DFT results

[PET-OMAD-S (machine-learned potential)] zinc-blende cadmium monosulfide (space group F-43m), +4.5% biaxial strain in the (001) plane, other dimensions held: energy relative to the unstrained cell = 35.96 meV/atom, mean in-plane stress, positive in tension = 4.721 GPa
[PET-OMAD-S (machine-learned potential)] Ir3Ni (space group P-6m2): volume = 13.3 Å³ per atom
[DFT (PBEsol)] cristobalite-type boron orthophosphate (space group I-4): shear modulus (Hill average) = 59.35 GPa, Young's modulus (Hill average) = 131.7 GPa, elastic constant C11 = 144.5 GPa, elastic constant C12 = -38.76 GPa, elastic constant C13 = 42.93 GPa
[r2SCAN meta-GGA] ordered Ge0.75Si0.25 (space group P-4m2), -1.5% biaxial strain in the (001) plane: strain normal to the (001) plane = 1.008 %
[r2SCAN meta-GGA] α-anhydrous beryllium sulfate: formation energy = -2.03 eV per atom [experimental value: formation enthalpy -288.05 kcal/mol (α, 298 K)]
[GFN1-xTB (tight binding)] diamond cubic elemental tin, +3% biaxial strain in the (001) plane: volume = 35.0 Å³ per atom [experimental value: unstrained Sn (Fd-3m): volume 34.19 Å³/atom (diffraction)]
[AM05] rutile tin(IV) oxide (space group P4_2/mnm), -1% uniaxial strain along [001]: calculated smallest direct gap = 0.384 eV [experimental value: unstrained SnO2 (P42/mnm): band gap 3.6 eV (300 K, optical)]
[SevenNet-l3i5+D3(BJ) (machine-learned potential)] alpha-trimagnesium diantimonide, -1.5% biaxial strain in the (0001) plane: volume = 25.0 Å³ per atom [experimental value: unstrained Mg3Sb2 (P-3m1): volume 26.18 Å³/atom (diffraction)]
[DFT (PBEsol)] ordered Mg0.5Zn0.5O (space group I4_1/amd): mean electron effective mass = 0.27 electron masses
[DFT (PBEsol)] AlBN2 (space group P-4m2): density = 3.386 g/cm³, mean distance to the nearest neighbour = 1.693 Å, mean distance from B to its 4 nearest neighbours = 1.643 Å, mean distance from Al to its 4 nearest neighbours = 1.843 Å
[DFT-LDA] K (space group Im-3m), +1% uniaxial strain along [110]: volume = 58.7 Å³ per atom [experimental value: unstrained K (Im-3m): volume 72.23 Å³/atom (78 K, diffraction)]
[PET-MAD-S 1.6 (machine-learned potential)] GaAl2P2As (space group P3m1), +1% biaxial strain in the (0001) plane: volume = 21.6 Å³ per atom
[r2SCAN meta-GGA] calcium dicarbide-I (space group I4/mmm), +1.5% uniaxial strain along [110]: energy relative to the unstrained cell = 1.059 meV/atom, uniaxial stress, positive in tension = 1.490 GPa
[r2SCAN+rVV10] rock-salt calcium monosulfide (space group Fm-3m), -2% uniaxial strain along [001]: volume = 22.6 Å³ per atom [experimental value: unstrained CaS (Fm-3m): volume 23.03 Å³/atom (diffraction)]
[DFT (PBEsol)] gamma titanium monoaluminide, at 6 GPa: resistivity at 300 K = 17.9 μΩ cm [experimental value: TiAl (phase not stated) at ambient pressure: resistivity 48.5 μΩ cm (fused sample)]
[r2SCAN meta-GGA] TiMoN (space group P3m1): formation energy = -0.94 eV per atom
[DFT (PBEsol)] C15 ScAl2 (space group Fd-3m): electron-phonon coupling constant λ = 0.267, electrons' mean free path at 300 K = 8.181 nm
[GW (G0W0 from PBE)] B1 barium monosulfide, -0.8% biaxial strain in the (110) plane: calculated band gap = 3.37 eV [experimental value: unstrained BaS (NaCl type, Fm-3m): band gap 3.81 eV (single crystal, 2 K, indirect, X conduction band to Γ valence band)]
[DFT-LDA] LaCuO2 (space group C2/m): volume = 17.3 Å³ per atom [experimental value: LaCuO2 (R-3m): volume 18.10 Å³/atom (diffraction)]
[DFT-LDA] defect chalcopyrite CdAl2Se4 (space group I-4): bulk modulus = 41 GPa [experimental value: bulk modulus 52.1 GPa (tetragonal, chalcopyrite type, Birch-Murnaghan fit)]
[MACE-MPA-0 (machine-learned potential)] Ta2WRu intermetallic (space group P4/mmm): formation energy = -0.29 eV per atom
[PET-OMat-S+D3(BJ) (machine-learned potential)] Ba2PI (space group R-3m): volume = 39.6 Å³ per atom
[PBEsol on HSE06 bands+SOC] cubic dilithium sulfide: electron mobility at 300 K (mean over directions) = 130.8 cm²/(V s)
[r2SCAN meta-GGA] zinc-blende GaP (space group F-43m), +1% biaxial strain in the (001) plane, other dimensions held: calculated band gap = 1.80 eV [experimental value: unstrained GaP (F-43m): band gap 2.26 eV (300 K)]
[optB88-vdW] B2NP (space group P-4m2): bulk modulus = 215 GPa
[PET-OMAD-S (machine-learned potential)] ordered AuAl0.75Ga1.25 (space group P-43m): volume = 18.4 Å³ per atom
[DFT (PBEsol)] magnesium monoxide, +1.12% shear strain between [001] and [110]: bulk modulus = 157 GPa [experimental value: unstrained MgO (periclase, Fm-3m): bulk modulus 162.8 GPa (298 K, adiabatic, Voigt-Reuss-Hill average)]
[PET-OMAD-S (machine-learned potential)] ordered LiZnAs0.5P0.5 (space group P-4m2): shear modulus (Hill average) = 46.94 GPa, Young's modulus (Hill average) = 112.5 GPa, highest zone-centre vibration of the computed cell = 390.1 cm⁻¹, energy of mixing from LiZnP and LiZnAs in the F-43m structure = 4.751 meV/atom, Poisson's ratio (Hill average) = 0.199, longitudinal speed of sound in a polycrystal = 5.376 km/s
[r2SCAN meta-GGA] beta-lithium aluminide (space group Fd-3m): resistivity at 300 K = 39.3 μΩ cm [experimental value: resistivity 21 μΩ cm (295 K)]
[DFT (PBEsol)] cadmium(II) telluride, +2.4% biaxial strain in the (001) plane: mean electron effective mass = 0.05 electron masses [experimental value: unstrained CdTe (zincblende, F-43m): electron mass 0.11 m_e (300 K)]
[B3LYP] InBN2 (space group P-4m2): calculated band gap = 2.47 eV
[PBE+D3(BJ)] rock-salt SrS (space group Fm-3m), +1.5% biaxial strain in the (001) plane, other dimensions held: hole mass (harmonic mean over directions) = 0.543 m_e, energy relative to the unstrained cell = 4.395 meV/atom, mean in-plane stress, positive in tension = 1.915 GPa